First-principles data

Calculations on MnZnO2 in No. 26 with WC (remark: doubtful) yield a density of states within about 0.2 eV of the Fermi level of 0.074 states/eV per atom and a spin polarisation near the Fermi level of 75.25 %. With MACE-MPA-0 (machine-learned potential), we obtain for La2GaAlSe6 in P4/mmm (remark: without LO-TO splitting) a top optical phonon of 306 cm⁻¹. With PBE, we obtain for RuW2NbO8 in Cmmm (at 6 GPa) (remark: doubtful) a density of states within about 0.4 eV of the Fermi level of 0.327 states/eV per atom. Calculations on a sheet of W2Mo2S5Se3 with LDA yield a mean electron mass of 0.41 electron masses. Calculations on Ba3Zr3In2N2 in P-4m2 with PET-MAD-S 1.6 (machine-learned potential) yield a lowest optical phonon at the zone centre (negative if imaginary) of -318.6 cm⁻¹. With PET-OMat-S (machine-learned potential), we obtain for Mo3Ru5 in No. 25 (-1.5% biaxial strain in the (001) plane) an energy relative to the unstrained cell of 9.463 meV/atom and a mean in-plane stress, positive in tension of -6.862 GPa. With PET-MAD-S 1.6 (machine-learned potential), we obtain for Ag2ClBr in No. 227 an energy relative to the R-3m order of 0.030 meV/atom. Calculations on WFe22B6 in No. 216 with PBE yield a net moment of 1.45 μB per atom. With r2SCAN, we obtain for cubic SrRuO3 in No. 221 (at 10 GPa) a density of states within about 0.2 eV of the Fermi level of 0.228 states/eV per atom, a spin polarisation near the Fermi level of -64.96 % and a largest spin moment on one atom of 1.436 μB. Experiment gives SrRuO3 (Pnma) at ambient pressure an ordered moment of 1.4 μB (for Ru, neutron powder diffraction). Calculations on Ti6CN5 in No. 12 (+1.5% biaxial strain in the (001) plane) with PBE yield a density of states within about 0.4 eV of the Fermi level of 0.405 states/eV per atom, an energy relative to the unstrained cell of 7.604 meV/atom and a mean in-plane stress, positive in tension of 8.245 GPa. Calculations on CsInTe3 in No. 14 with PET-OMat-S+D3(BJ) (machine-learned potential) yield an energy of formation of -0.54 eV per atom. With rev-vdW-DF2, we obtain for NbMoSe4 in No. 187 a volume of 21.2 Å³ per atom. Calculations on Li2TaNbO6 in No. 146 (+0.8% uniaxial strain along [11-20]) with PET-MAD-S 1.6 (machine-learned potential) yield a volume of 10.6 Å³ per atom. With PBE+U, we obtain for NiGaBO4 in No. 62 a largest spin moment on one atom of 1.800 μB. Calculations on MoOF2 in No. 123 (at 3 GPa) with HSE06 yield a calculated band gap of 0.00 eV. Calculations on CoNi4Si10 in No. 71 (+1.2% biaxial strain in the (001) plane) with PET-OMat-S (machine-learned potential) yield an energy relative to the unstrained cell of 2.500 meV/atom and a mean in-plane stress, positive in tension of 2.452 GPa. With PBEsol, we obtain for wurtzite BeO (+1.12% shear strain between [0001] and [11-20]) an energy relative to the unstrained cell of 0.365 meV/atom and a shear stress of 1.533 GPa. Calculations on HfWTi2O8 in No. 115 (+3% biaxial strain in the (110) plane, other dimensions held) with PBE yield a net moment of 0.12 μB per atom. With MEAM (force field), we obtain for hcp Ir in No. 194 (at 5 GPa) a volume of 14.0 Å³ per atom. In the lab, Ir (Fm-3m) at ambient pressure shows a volume of 14.15 Å³/atom (diffraction). With PBEsol, we obtain for PdNi3GeSi3 in No. 6 (-1.5% biaxial strain in the (100) plane) a lattice constant a of 5.383 Å, a lattice constant b of 3.320 Å, a lattice constant c of 5.672 Å, a density of 7.197 g/cm³, a mean distance to the nearest neighbour of 2.309 Å and a shortest distance from Ge to its first shell of neighbours of 2.289 Å. Calculations on Ti2CSi in R-3m (+1.5% biaxial strain in the (10-10) plane) with r2SCAN yield a volume of 13.3 Å³ per atom. With r2SCAN, we obtain for Ca4BiAs in No. 107 (remark: doubtful: the gap is so narrow that the bands may be crossed or inverted) a calculated smallest direct gap of 0.186 eV. Calculations on SiSn in No. 164 with GFN1-xTB (tight binding) yield an elastic constant C44 of 10.61 GPa, a Poisson's ratio (Hill average) of 0.372, a Vickers hardness (empirical estimate) of 2.353 GPa, a longitudinal speed of sound in a polycrystal of 4.071 km/s, a transverse speed of sound in a polycrystal of 1.836 km/s and an elastic Debye temperature of 207.1 K. Calculations on Ga5BAs6 in No. 8 with PBE yield a volume of 22.0 Å³ per atom.